DFT results

Q: What does r2SCAN+SOC give for a La_Ba center (14-fold site) in Al3Ba3Ga2 [P6_3/mmc, #194] (1 in 12) (remark: doubtful: it includes the strain energy of another functional's geometry)?
A: The substitution energy is -0.6 eV.

Q: What does HISS give for the Ge2TaZr2 (101) surface [P4/mbm, #127] (9.9 Å film)?
A: The work function is 3.9 eV.

Q: What does HSE06 give for Ba2SnTe3 [P-3m1, #164]?
A: The volume is 40 Å³ per atom.

Task: estimate the r2SCAN+SOC result for the BaS3 (100) surface [Aea2, #41] (13.7 Å film).
Answer: calculated smallest direct gap 1.458 eV
As measured, BaS3 (P-421m) has an optical gap of 2.6 eV (give or take 0.1, at room temperature, from a Tauc plot of transmittance, on a polycrystalline film).

Q: What does PBEsol give for the BeI3Rb (001) surface [C2/m, #12] (18.0 Å film)?
A: The electron affinity is 1.7 eV.

Task: estimate the MACE-MPA-0 (machine-learned potential) result for GaRh5Y6 [Immm, #71].
Answer: shear modulus (Hill average) 34.99 GPa, Young's modulus (Hill average) 93.51 GPa, Poisson's ratio (Hill average) 0.336, longitudinal speed of sound in a polycrystal 4.372 km/s, transverse speed of sound in a polycrystal 2.172 km/s and elastic Debye temperature 263.6 K

Task: estimate the PBEsol result for the Au4NiSn10 (10-11) surface [R-3m, #166] (7.9 Å film).
Answer: density of states within about 0.2 eV of the Fermi level 0.457 states/eV per atom

Q: What does PET-OMAD-S (machine-learned potential) give for the InV2 (110) surface [I4/mmm, #139] (11.2 Å film)?
A: The surface energy is 1.8 J/m².

Q: What does PET-OMat-S (machine-learned potential) give for Zr4C2SbS [P-6m2]?
A: The bulk modulus is 142 GPa.

Task: estimate the PET-OMat-S (machine-learned potential) result for a neutral Ni-on-Ru antisite (next to 9 Al, 1 Ni and 4 Ru) in Ru2NiAgAl6 [Amm2] (30-atom cell, from the pure elements).
Answer: formation energy 1.0 eV

Q: What does HSE06 give for the AlAs3Ga2 (10-10) surface [P31m, #157] (12.0 Å film)?
A: The calculated band gap is 1.8 eV.

Task: estimate the PBEsol result for Hf2IrSi2 [Immm, #71].
Answer: volume 16 Å³ per atom

Q: What does LDA give for Cr3RuV4 [Pmmm, #47]?
A: The density of states within about 0.4 eV of the Fermi level is 0.686 states/eV per atom.

Task: estimate the r2SCAN result for the CCaO3 (001) surface [P-1, #2] (18.7 Å film).
Answer: electron affinity 1.0 eV

Q: What does PBEsol give for Au2Mg4Ni [R-3m, #166]?
A: The formation energy is -0.4 eV per atom.

Q: What does r2SCAN+SOC give for a Vac_Ag^× center in AgAl4Cu2 [R-3m, #166] (28-atom cell)?
A: The density of states within about 0.4 eV of the Fermi level is 0.273 states/eV per atom.

Q: What does PET-OMat-S (machine-learned potential) give for AgCo3Cu2 [P3m1, #156]?
A: The elastic constant C44 is 45.77 GPa, the Poisson's ratio (Hill average) is 0.328, the longitudinal speed of sound in a polycrystal is 4.987 km/s, the transverse speed of sound in a polycrystal is 2.521 km/s and the elastic Debye temperature is 363.2 K.

Q: What does HISS give for the Cl4Gd2S (001) surface [C2/c, #15] (3.4 Å film)?
A: The magnetic moment is 2.0 μB per atom.

Task: estimate the HSE06+D3(BJ) result for an In_Sn center in HfS8Sn2Ta [C2/m, #12] (1 in 4).
Answer: density of states within about 0.4 eV of the Fermi level 0.239 states/eV per atom

Task: estimate the r2SCAN result for the FeIrLaSi2 (100) surface [I-4m2, #119] (6.1 Å film).
Answer: magnetic moment 0.5 μB per atom

Q: What does HSE06 give for the (110) surface of V2WFe [Fm-3m] (8.3 Å film) (remark: doubtful)?
A: The density of states within about 0.2 eV of the Fermi level is 0.521 states/eV per atom.

Q: What does HSE06 give for Sc2Rh4ZnAgB [I4mm]?
A: The formation energy is -0.8 eV per atom.

Q: What does PBEsol give for Br2Cl4Cs2Ir [I4/mmm, #139]?
A: The elastic constant C13 is 8.74 GPa, the elastic constant C33 is 14.93 GPa, the elastic constant C44 is 7.49 GPa, the largest spin moment on one atom is 0.531 μB, the Poisson's ratio (Hill average) is 0.283 and the longitudinal speed of sound in a polycrystal is 2.059 km/s.

Q: What does r2SCAN give for Ga substituting for As in Sc4AsS4 [I4/m] (1 in 4)?
A: The substitution energy is 2.5 eV.